Simulation summary

1. ordered In0.5Ga0.5As (Cm): GGA-PBEsol a-axis lattice constant 13.78 Å, lattice constant b 4.149 Å, unit-cell edge length c 11.78 Å, theoretical density 5.471 g/cm3, average nearest-neighbor distance 2.497 Å, β (conventional cell) 115.3 °
2. ordered W0.75Mo0.25O3 (Amm2), +1.2% uniaxial strain along [010]: GGA-PBE E(ε) − E(0) 1.265 meV/atom, σ_uniaxial (tensile > 0) 2.460 GPa
3. TiWRu2 (P4/mmm): GGA-PBEsol atomic volume 14.3 Å³/atom
4. InGaNAs (P3m1): LDA+SOC density of states within about 0.2 eV of the Fermi energy 0.102 states/eV per atom
5. Sc2S2Se (P-3m1): r2SCAN+rVV10 (remark: doubtful: it includes the strain energy of another functional's geometry) enthalpy of formation -1.74 eV per atom
6. Ba2InNbO6 (P4/mmm), +1% biaxial strain in the (001) plane: revPBE calculated lowest direct bandgap 1.289 eV
7. ordered RbCl0.5Br0.5 (P4/mmm), +1.5% biaxial strain in the (001) plane: PET-OMAD-S (machine-learned potential) atomic volume 32.4 Å³/atom
8. hcp Ag (P63/mmc), -3% biaxial strain in the (0001) plane, other dimensions held: SCC-DFTB (tight binding) calculated band gap E_g 0.00 eV [experiment: unstrained Ag (Fm-3m): band gap = 0 eV (a metal, no gap)]
9. In2Ga (P-62m): GGA-PBEsol density of states within about 0.2 eV of the Fermi energy 0.457 states/eV per atom
10. LaMnCo (Imma): PET-OMat-S (machine-learned potential) compression modulus 62 GPa
11. TiNi2Sb (P63/mmc), on the lattice of HfNi2Sb: GGA-PBEsol average nearest-neighbor distance 2.548 Å, mean distance d_avg of the 14 nearest atoms from the Ti site 2.913 Å
12. CoBi2Te4, two-dimensional crystal: GGA-PBE density of states within about 0.2 eV of the Fermi energy 0.384 states/eV per atom, spin polarization around the Fermi energy 82.05 %, largest local magnetic moment (spin contribution) 0.808 Bohr magnetons
13. HfTi2N3 (C2/m), C2/m order: GGA-PBE atomic volume 10.4 Å³/atom
14. KMgAs (P4/nmm), -1.5% biaxial strain in the (100) plane: PW91 E(ε) − E(0) 2.300 meV/atom, average of the two in-plane principal stresses (tension taken as positive) -0.987 GPa
15. MnO (R-3m), +1% uniaxial strain along [11-20]: GGA-PBEsol unit-cell edge length c 7.259 Å, theoretical density 5.648 g/cm3, average nearest-neighbor distance 2.173 Å, minimum distance from Mn to its nearest neighbors 2.173 Å, longest Mn bond length in the first coordination shell 2.194 Å, average lateral strain -0.366 % [experiment: unstrained MnO (Fm-3m): density = 5.4 g/cm³ (given as specific gravity); unstrained MnO (rhombohedrally distorted rock salt, R-3m): a = 3.149, c = 7.591 Å (powder, neutron total scattering)]
16. ordered In0.5Ga0.25Al0.25N (P3m1): GW (G0W0 from PBE) calculated band gap E_g 0.95 eV
17. ordered Hg0.125Zn0.875Se0.125Te0.875 (Pm), -2% uniaxial strain along [001]: GGA-PBE atomic volume 29.3 Å³/atom
18. Ti3TaNb4Ru8 (P4mm), +1% biaxial strain in the (100) plane: GGA-PBE density of states within about 0.4 eV of the Fermi energy 0.789 states/eV per atom, average of the two in-plane principal stresses (tension taken as positive) 3.895 GPa
19. InGaAlN3 (Cc): DFT-LDA (remark: doubtful: it includes the strain energy of another functional's geometry) enthalpy of formation -0.89 eV per atom
20. HfGeSiN4 (Cm): GGA-PBE (remark: doubtful: it includes the strain energy of another functional's geometry) enthalpy of formation -0.56 eV per atom
21. NbAl5 (P6322): PET-MAD-S 1.6 (machine-learned potential) atomic volume 16.0 Å³/atom
22. MoP (P63/mmc): r2SCAN meta-GGA wavenumber of the lowest-lying optical phonon at the Brillouin zone centre (negative if imaginary) 171.0 cm-1
23. ordered W0.5Mo0.5Se2, two-dimensional crystal, -1.6% biaxial strain in its plane: PET-OMat-S (machine-learned potential) E(ε) − E(0) 6.727 meV/atom, average in-plane stress (tensile positive) -2.177 N/m
24. NdSb (I4/mmm): GGA-PBE density of states within about 0.4 eV of the Fermi energy 4.676 states/eV per atom, largest local magnetic moment (spin contribution) 3.244 Bohr magnetons [experiment: NdSb (phase not stated): ordered moment = 2.99 μB (for Nd, 4.2 K)]
25. CeLaCo2Si2 (P4mm), +1% biaxial strain in the (001) plane, other dimensions held: PET-OMat-S (machine-learned potential) E(ε) − E(0) 2.595 meV/atom, average of the two in-plane principal stresses (tension taken as positive) 2.032 GPa
26. ordered ZnS0.5Se0.5 (P3m1), +1.5% biaxial strain in the (0001) plane: DFT-LDA (remark: without LO-TO splitting) highest-frequency Γ mode without LO–TO splitting 309 cm-1
27. In2Ga2AlN5 (R3m): DFT-LDA atomic volume 10.2 Å³/atom
28. awaruite (FeNi3): GGA-PBEsol net magnetic moment μ 1.18 μ_B/atom [experiment: saturation moment per atom = 1.2 μB (Cu3Au type, 0 K, ordered state)]
29. CsAu3Se2 (P-3m1): GGA-PBEsol elastic stiffness c13 11.25 GPa, elastic stiffness c33 11.88 GPa, elastic stiffness c44 11.45 GPa, VRH Poisson's ratio 0.297, longitudinal acoustic velocity (polycrystalline average) 1.627 km/s, aggregate shear-wave velocity V_S 0.875 km/s
30. VSnS4, sheet, +1% uniaxial strain in its plane, at right angles to a shortest lattice vector: GGA-PBE net magnetic moment μ 0.12 μ_B/atom
31. In (I4/mmm): WC compression modulus 43 GPa [experiment: bulk modulus = 39.23 GPa (298 K)]
32. B20 MnSi (P213), +3% biaxial strain in the (111) plane: PET-OMat-S (machine-learned potential) E(ε) − E(0) 21.57 meV/atom, average of the two in-plane principal stresses (tension taken as positive) 9.239 GPa